DFT results

Compound	Symmetry	System	observed	Method	Remark	Result
LaAlSn2	P-3m1, no. 164	in the LaAlGe2 lattice	-	DFT-PBEsol	-	DOS within ~0.2 eV of EF 0.433 states/eV per atom
CdSiF6	R-3, no. 148	(10-10) in-plane biaxial strain of +2%	-	DD-PBE0	-	computed direct band gap 11.58 eV
WC-type TaC	-	-	TaC (Fm-3m): volume 11.04 Å³/atom (diffraction)	DFT-HSE06	-	average volume per atom 11.4 Å³ per atom
Li2TiCrS4	P2/m	-	-	DFT-r2SCAN	-	formation energy per atom -1.45 eV per atom
wurtzite GaP	P63mc	-	GaP (P63mc): a = 3.842, c = 6.335 Å (nanostructure, synchrotron X-ray diffraction); GaP (sphalerite, F-43m): density 4131 kg/m³	DFT-r2SCAN	-	cell length a 3.840 Å; lattice parameter c 6.335 Å; theoretical density 4.134 g cm⁻³; mean nearest-neighbour distance 2.357 Å; shortest P nearest-neighbour distance 2.357 Å; longest P–X distance (X = first-shell neighbor) 2.368 Å
BaSnN2	I-42d	-	-	r²SCANh	-	computed electronic band gap 2.60 eV
K2GaInO4	P2/m, no. 10	-	-	DFT-r2SCAN	-	average volume per atom 13.3 Å³ per atom
La2TaNb3Au4	C222	-	-	DFT-HSE06	-	average volume per atom 21.8 Å³ per atom
antiperovskite Li3TeH	-	-	-	DFT-HSE06	-	computed electronic band gap 3.62 eV
ordered MgSe0.5Te0.5	P4/mmm, no. 123	-	-	DFT-HSE06	-	computed electronic band gap 1.43 eV
TiCuZnAl	Pmmm, no. 47	in the TiAuZnAl lattice	-	MS2	-	DOS within ~0.2 eV of EF 0.733 states/eV per atom; ⟨vF⟩ 3.635 10⁵ m/s
Cs2NaIrCl6	Fm-3m, no. 225	uniaxial [110] strain of +1.6%	-	DFT-PBEsol	without LO-TO splitting	ω_max(Γ) 334 1/cm
ZnAl2SeTe3	P1, no. 1	-	-	MACE-MPA-0 (machine-learned potential)	-	lowest q = 0 optical phonon frequency ν_opt (minus sign if imaginary) 60.98 1/cm
Ti3CuAl2	P4/mmm, no. 123	-	-	EAM (force field)	-	lowest q = 0 optical phonon frequency ν_opt (minus sign if imaginary) 75.09 1/cm
Sr2Mg3Ga	R-3m	-	-	DFT-PBEsol	-	DOS within ~0.4 eV of EF 0.680 states/eV per atom; highest phonon frequency at q = 0 for the cell used in the calculation 271.0 1/cm
FrKI2	R-3m	-1.5% biaxial strain in the (0001) plane	-	DFT-r2SCAN	-	lowest q = 0 optical phonon frequency ν_opt (minus sign if imaginary) 45.69 1/cm; mean electronic dielectric constant ε∞ 2.762; static refractive index n(0) averaged over directions 1.662; optical anisotropy Δn (ne − no) 0.021